1. copper zinc sulfide (Cu3ZnS8) in R-3: DFT-r2SCAN lowest plasma energy ħω_p over all polarisations 3.32 eV, α_sol (flat surface) 61 %, localised surface plasmon Q factor (−ε_1/ε_2) for 633 nm light 0.00, optical reflectivity at a wavelength of 633 nm 9 %, luminous transmittance in daylight (10 nm film) 82 %, polarization contrast in reflectance at 633 nm 3 points
2. potassium copper sulfide (KCuS) in P4/nmm: DFT-r2SCAN cell volume per atom 20.3 Å³ per atom
3. rubidium silver mercury oxide (RbAgHg3O4) in P-42m, temperature: 300: Boltzmann equation in PET-MAD, on a structure that the potential relaxed and DFT didn't average lattice thermal conductivity at 300 K from the Boltzmann transport equation with a machine-learned potential 0.57 W/(m·K), κ_L along the highest-κ_L direction (BTE, MLIP, 300 K) 0.58 W/(m·K), lowest principal lattice thermal conductivity (LTC) at 300 K from a phonon BTE calculation with a machine learning potential (MLP) 0.54 W/(m·K), ratio of maximum to minimum directional lattice thermal conductivity at 300 K from the Boltzmann transport equation with a machine learning interatomic potential 1.07, mean phonon thermal conductivity κ_ph at 300 K for isotopically pure material (Boltzmann transport, machine-learned force field) 0.57 W/(m·K), phonon ⟨Γ/ω⟩ at 300 K (MLIP, BTE) 5.3 %
4. tarapacaite (potassium chromate): r²SCAN+rVV10 cell volume per atom 16.0 Å³ per atom [experimental value: volume = 16.84 Å³/atom (diffraction)]
5. Y4N2Te3 in C2/m: r²SCAN with independent particles and r²SCAN's gap independent-particle electronic dielectric constant 8.51, polarization-dependent absorption edge shift 1.05 eV
6. KLiGa2Sb2 in P3m1: r²SCAN+rVV10 electron density-of-states effective mass 0.87 mₑ, minimum directional electron effective mass 0.24 mₑ, maximum directional electron effective mass 1.16 mₑ, splitting between the lowest and next conduction bands at the conduction band minimum 0.71 eV, hole DOS mass 0.96 mₑ, smallest principal effective mass of holes 0.13 mₑ
7. titanium molybdenum phosphide (TiMoP4) in Cm: DFT-r2SCAN net magnetization 0.00 Bohr magnetons per atom
8. Ba3Al2Sn2 intermetallic in Immm: DFT-r2SCAN net magnetization 0.00 Bohr magnetons per atom
9. CaCuSi in P-6m2: linear response in PBEsol electron-phonon coupling constant λ 0.67
10. nitryl chloride (NO2Cl) in P21: optB86b-vdW net magnetization 0.00 Bohr magnetons per atom
11. Th2Sn2N2S3 in R-3m: DFT-r2SCAN average electron effective mass 0.87 mₑ
12. SnSb2Te3 in P-3m1: DFT-r2SCAN crystal density 6.61 g/cm3, energy relative to competing phases 145 meV per atom, atomisation energy per atom 2.54 eV/atom, density of states at the Fermi level 0.57 per eV per atom
13. beryllium titanium oxide (Be2TiO4) in P21212: DFT-HSE06 calculated min. direct gap 4.58 eV
14. HfZrSe2S4 in Pm: r²SCAN+rVV10 crystal density 5.34 g/cm3, energy relative to competing phases 17 meV per atom, atomisation energy per atom 5.15 eV/atom
15. silver bromide (AgBr) in P4/nmm: HSE06 with spin-orbit coupling difference between the direct and fundamental band gaps (HSE06+SOC) 0.00 eV, spin–orbit lowering of the HSE06 gap E_g 0.13 eV
16. YSBr in Pmmn: rev-vdW-DF2 calculated bandgap 2.76 eV
17. HfGeS in P4/nmm: DFT-r2SCAN cell volume per atom 17.4 Å³ per atom [experimental value: volume = 17.25 Å³/atom (diffraction)]
18. Tl3(SeO3)F in R3m: DFT-HSE06 calculated min. direct gap 3.28 eV
19. NaLaSe2 in R-3m: r²SCAN, of the electrons alone, at long wavelengths linear birefringence 0.258, refractive index (RI) 2.318
20. gallium (Ga) in R-3m: DFT-r2SCAN cell volume per atom 18.5 Å³ per atom [experimental value: Ga (Cmcm): volume = 18.63 Å³/atom (220 K, diffraction)]
21. LaAcO2Te in Cmmm: DFT-r2SCAN net magnetization 0.00 Bohr magnetons per atom
22. thorium nitride chloride (ThNCl) in P4/nmm: r²SCAN+rVV10 calculated min. direct gap 3.06 eV
23. rubidium tungsten oxide (Rb2W4O13) in P-3, non-spin-polarized: DFT-r2SCAN E_form -2.37 eV/atom
24. TaPt2Cu intermetallic in Pmmn: DFT-PBE cell volume per atom 15.1 Å³ per atom
25. rhombohedral cesium germanium iodide: at 0 K, r²SCAN+rVV10 maximum r_ij^S 65.09 pm/V, maximum clamped electro-optic figure of merit n³r 1158.9 pm/V, largest clamped electro-optic figure of merit n³r/ε with ε along the field 66.11 pm/V
26. CsRb2Ta(O2)4 in I-42m: DFT-r2SCAN (remark: without LO-TO splitting) maximum zone-center phonon frequency (no LO-TO splitting) 898 cm⁻¹
27. TiFeRh2 intermetallic in Fm-3m: DFT-r2SCAN cell volume per atom 13.9 Å³ per atom
28. Hf6Cu8Be15 intermetallic in Fm-3m: DFT-r2SCAN cell volume per atom 11.6 Å³ per atom
29. LaMg2As2 in P-3m1: DFT-r2SCAN electron-phonon resistivity at 300 K 65.3 μΩ·cm
30. Cu2MgGeSe4 in Pmn21: r²SCAN+rVV10 E_form -0.56 eV/atom
31. lithium niobium telluride (LiNbTe2) in P63/mmc: HSE06 with spin-orbit coupling difference between the direct and fundamental band gaps (HSE06+SOC) 0.21 eV, spin–orbit lowering of the HSE06 gap E_g 0.02 eV
32. cadmium chromate (CdCrO4) in I41/amd: DFT-HSE06 calculated min. direct gap 3.54 eV